Calculated properties

PET-MAD-S 1.6+D3(BJ) (machine-learned potential) predicts that tetragonal CaPbF4 (No. 129) has a volume of 15.3 Å³ per atom. PET-MAD-S 1.6 (machine-learned potential) predicts that TaVN2 (P-6m2) (at 6 GPa) has a volume of 9.6 Å³ per atom. PBE gives cubic Re2FeCo20B6 (No. 225) a volume of 9.8 Å³ per atom. r2SCAN gives β-tridymite silicon dioxide (No. 194) a volume of 16.9 Å³ per atom. Experimentally, it has a volume of 15.23 Å³/atom (diffraction).